Compound	Space group	System	experimental value	Functional	Remark	Largest spin moment on one atom [μB]
B6Ni20Ti3	Fm-3m	-	-	GGA-PBE	-	0.000
Ca2Co3LiO6	Fmmm	-	-	r²SCAN	-	1.280
GdNa4Sn6	P63/mmc	-	-	PBE+U	-	7.040
MnBiSbTe4	-	sheet	-	HSE	-	4.453
F5FePbRb	Imma	-	-	PBE+U	-	4.210
CdMnO2	C2/m	-	-	LDA+U	-	4.452
CoCsF4Li	P4/mmm	-	-	r²SCAN	-	2.521
Ge3O9RbV	P-6c2	-	-	r²SCAN	-	0.000
MnGeO3 (manganese metagermanate)	R3c	-	MnGeO3 (orthopyroxene (enstatite type), Pbca): ordered moment = 4.27 μB (for Mn, 4.2 K, first Mn sublattice, neutron diffraction)	GGA-PBEsol	-	4.364
CrVO4-type PVO4	Cmcm	-2.4% uniaxial strain along [100]	PVO4 (Cmcm): ordered moment = 0.8 μB (for V, at 2 K, by neutron diffraction, on a powder)	GGA-PBEsol	not the ground state	1.505
CrTaO4 (chromium(III) tantalate)	I41md	biaxially strained by +2.4% in the (110) plane	-	r²SCAN	-	2.860
NaCoF4	Cmmm	-1.5% biaxial strain in the (001) plane	-	SCAN	-	3.222